Computed values

Q: What does DFT (LDA) give for Rb₃Nb₂AsSe₁₁ (space group Cc)?
A: The ΔE_f is -0.73 eV/atom.

Q: What does revPBE+D3 give for B2 TiNi?
A: The shear modulus of a randomly oriented polycrystal is 32.1 GPa, the polycrystalline Young's modulus E is 90.9 GPa, the ν_iso is 0.416, the C11 is 195 GPa, the C12 is 172 GPa and the C13 is 172 GPa.
Measurements on TiNi (Pm-3m) find a Young's modulus of 83 GPa (austenite), a Poisson's ratio of 0.33 (austenite), a C11 of 180 GPa (B2) and a C12 of 150 GPa (B2). Measurements on TiNi (phase not stated) find a shear modulus of 27 GPa (parent (austenite) phase).

Q: What does r²SCAN0 give for Ag₇PbP₃S₁₂ (space group P2₁/c) (remark: it relaxed far from the starting structure)?
A: The computed bandgap energy is 3.76 eV.
In experiments on Ag7PbP3S12 (monoclinic), the band gap is 2.09 eV.

Task: estimate the r²SCAN+D4 result for Mn₄Nb₂O₉ (space group P3̄c1).
Answer: unit-cell parameter a 5.275 angstrom and cell parameter along the c axis 14.246 angstrom
When Mn4Nb2O9 (P-3c1) is measured, a = 5.327, c = 14.308 Å (powder, 295 K, X-ray diffraction).

Task: estimate the vdW-DF-cx result for B3 AlAs.
Answer: ΔE_f -0.48 eV/atom
Experimentally, it has a formation enthalpy of -116.32 kJ/mol (298.15 K).

Task: estimate the SCAN result for rock-salt NbC (space group Fm-3m).
Answer: unit-cell parameter a 4.474 angstrom
In experiments on NbC (Fm-3m), a = 4.48 Å (NaCl type).

Q: What does PET-OMat (a learned potential that was trained on PBE), at its own relaxed structure and not DFT's give for CdSb (space group Pbca)?
A: The atomic volume is 30.2 Å^3/atom.
Measurements on CdSb (Pbca) find a volume of 28.46 Å³/atom (diffraction).

Q: What does PET-OMAD, Reuss's bound at 300 K, on a structure that the potential relaxed and DFT didn't give for AuGa₂ (space group Fm3̄m)?
A: The bulk modulus B_0 is 80 GPa.